Simulation summary

When a (010) slab of AlB$_2$N$_3$ (space group Cc) (12.1 Å thick layer) is calculated with r2SCAN, the specific surface energy is 2.38 J/m².
We ran PBE on a neutral interstitial Li atom (Li$_{\mathrm{i}}$) in TaSiC$_2$ (space group P6$_3$mc) (periodic cell with 32 atoms) and found that its maximum change in position of a host atom is 0.127 Å.
When Ti$_3$W$_3$Al$_2$C$_4$ (space group P$\bar{3}$m1) is calculated with LDA (remark: doubtful: it includes the strain energy of another functional's geometry), the formation energy per atom is -0.40 eV per atom.
We ran PBE on the (110) surface of YInN2 (space group P4/mmm) (9.5 Å film) and found that its DOS near E$_F$ (about ±0.2 eV) is 0.051 states/eV per atom.
When Sn$_2$Si$_3$CGe$_4$ (space group Cm) is calculated with PBE, the formation energy per atom is 0.25 eV per atom.
We ran PBE+D3(BJ) on a neutral Cs interstitial (Cs$_{\mathrm{i}}$) in hexagonal cesium magnesium chloride (30-atom cell, μ$_i$ = μ$_i$(pure element)) (remark: doubtful: it includes the strain energy of another functional's geometry) and found that its formation energy is 2.16 eV.
We ran PBE on a (010) slab of InGaAsP (space group Pmc2$_1$) (14.3 Å thick layer) and found that its conduction band minimum below the vacuum level is 4.10 eV.
We ran PBEsol on a (100) slab of Ag$_2$NiSn (space group P4/nmm) (8.3 Å thick layer) and found that its average distance from each atom to its closest neighbor is 2.631 Å, its film thickness measured between the outermost atomic centers is 6.713 Å and its minimum distance between any two atoms is 2.507 Å.
When a (100) thin film of ordered MoSi$_{0.5}$Ge$_{0.5}$ (thickness: approx. 10 Å) is calculated with PBEsol, the DOS near E$_F$ (about ±0.2 eV) is 0.787 states/eV per atom.
We ran r2SCAN on a (11$\bar{2}$0) slab of Cu$_5$Zn$_2$ (space group R$\bar{3}$m) (5.3 Å thick layer) and found that its WF is 4.33 eV.
When a neutral missing O atom (V$_{\mathrm{O}}$) (next to 2 Sc and 1 Sn) in Sc$_4$SnO$_8$ (space group C2/m) (26-atom cell, μ$_i$ = μ$_i$(pure element)) is calculated with r2SCAN (remark: doubtful: it includes the strain energy of another functional's geometry), the formation energy is 4.99 eV.
When the (110) surface of R-Nb2O5 (space group C2/m) (11.0 Å film) is calculated with HSE06@PBE, the calculated band gap is 4.28 eV. Experiment gives bulk Nb2O5 (phase not stated) a band gap of 3.48 eV.
When a neutral missing Al atom (V$_{\mathrm{Al}}$) in La$_2$FeAlO$_6$ (space group R$\bar{3}$) (periodic cell with 40 atoms) is calculated with PBE (remark: not the ground state; doubtful), the maximum site-projected spin moment is 3.804 μB.
We ran MS2 on zinc-blende CdSe (space group F-43m) and found that its calculated minimum direct band gap is 0.909 eV. When it is measured, the band gap is 1.7 eV (sphalerite, 300 K, direct).
We ran r2SCAN on PbHfS$_3$ (space group Pnma) (remark: doubtful: it includes the strain energy of another functional's geometry) and found that its formation energy per atom is -1.37 eV per atom.
When Zr3WRu2Si3 (space group Amm2) is calculated with PBE, the cell length a is 3.537 Å, the cell length b is 11.89 Å, the lattice parameter c is 6.970 Å, the density is 8.431 g cm⁻³, the average distance from each atom to its closest neighbor is 2.590 Å and the minimum distance between any two atoms is 2.443 Å.
When ZrNbO$_4$ (space group P$\bar{4}$m2) is calculated with LDA (remark: doubtful), the DOS near E$_F$ (about ±0.4 eV) is 0.499 states/eV per atom.
We ran PBE on Cu2Sb (space group P4/nmm) and found that its volume per atom is 16.7 Å³ per atom. In the lab, it shows a volume of 16.28 Å³/atom (diffraction).
We ran r2SCAN on a (11-20) film of MgSe (about 8 Å thick, with S for the outermost Se) and found that its IP is 6.61 eV.
When a (001) slab of cubic zirconium oxysulfide (8.5 Å thick layer) is calculated with PBEsol, the specific surface energy is 1.49 J/m².
We ran PBEsol on AlBP$_2$ (space group P$\bar{4}$m2) and found that its volume per atom is 15.7 Å³ per atom.
When a P-on-Se substitution (P$_{\mathrm{Se}}$) (site 1 of 2) in Cd$_3$S$_2$Se (space group Cm) (on 1 of 6 sublattice sites) is calculated with PBEsol, the substitutional energy is 2.10 eV.
When a neutral interstitial H atom (H$_{\mathrm{i}}$) in WC-type tantalum carbide (periodic cell with 36 atoms) is calculated with LDA, the DOS near E$_F$ (about ±0.4 eV) is 0.660 states/eV per atom.
When a neutral interstitial Li atom (Li$_{\mathrm{i}}$) in tungsten trisulfide (space group Imma) (periodic cell with 32 atoms) is calculated with PBE, the DOS near E$_F$ (about ±0.4 eV) is 0.484 states/eV per atom.